The As_Se defect (site 3 of 4) in a sheet of Ta₃CrSe₈ (1 out of 24) was studied in DFT (r2SCAN), where its density of electronic states g(E) within roughly 0.4 eV on either side of the Fermi level equals 0.275 states/eV per atom, its degree of spin polarisation around E_F equals -31.29 % and its maximum atom-resolved spin moment equals 2.241 Bohr magnetons.
Within PET-OMat-S (machine-learned potential), the As_Se defect (site 7 of 7) in Ti₄SSe₇ (Pm, No. 6) (1 out of 28) (remark: doubtful: it includes the strain energy of another functional's geometry) is found to have a ΔE_sub of 0.9 eV.
the (100) LaFeSi surface (P4/nmm, No. 129) (16.2 Å thick film) was studied in DFT (r2SCAN) (remark: doubtful), where its E_vac − E_F equals 3.1 eV. In experiments on LaFeSi (P4/nmm), the work function is 3.2 eV (powder).
The Sr_Ca defect in CaPtSi₃ (I4mm, No. 107) (1 out of 5) was studied in DFT (r2SCAN), where its ΔE_sub equals 0.0 eV.
Within DFT-PBE, the (101̄0) Pd₆Ge₂Si surface (P6̄2m, No. 189) (5.8 Å thick film) is found to have an average nearest-neighbor distance of 2.488 angstrom, a height difference between the highest and lowest nuclei in the film of 4.223 angstrom and a shortest interatomic contact of 2.441 angstrom.
Within rigid-ion Morse (force field), Ca2TiSnO6 (P4/mmm) is found to have a mean atomic volume of 12 A^3/atom.
Within PBE+D3(BJ), NbW₃S₄Se₄ (P3m1, No. 156) is found to have a density of electronic states g(E) within roughly 0.4 eV on either side of the Fermi level of 0.212 states/eV per atom.
Within DFT (LDA), the (100) Sn₃Se₂Te surface (Immm, No. 71) (6.5 Å thick film) is found to have an E_vac − E_F of 4.6 eV.
The neutral Sn_Mn defect in ilmenite-type manganese metastannate (40 atoms/cell) was studied in DFT (r2SCAN), where its average outward breathing displacement of the defect's nearest neighbours equals 0.115 angstrom and its largest displacement magnitude among host-lattice atoms equals 0.234 angstrom.
Within DFT-PBEsol, the neutral Gaᵢ defect in In₂GaAlO₆ (P6̄m2, No. 187) (30-atom host supercell, chemical potentials taken from the elemental phases) is found to have a formation energy E_f of 4.6 eV.
Within WC, the Zn_Pd defect in IrPdSi₂ (Pmn2₁, No. 31) (dopant: Zn, 25%) is found to have a density of electronic states g(E) within roughly 0.4 eV on either side of the Fermi level of 0.280 states/eV per atom.
IrMn (P4/mmm, No. 123) was studied in DFT (LDA) (remark: doubtful), where its maximum atom-resolved spin moment equals 0.801 Bohr magnetons.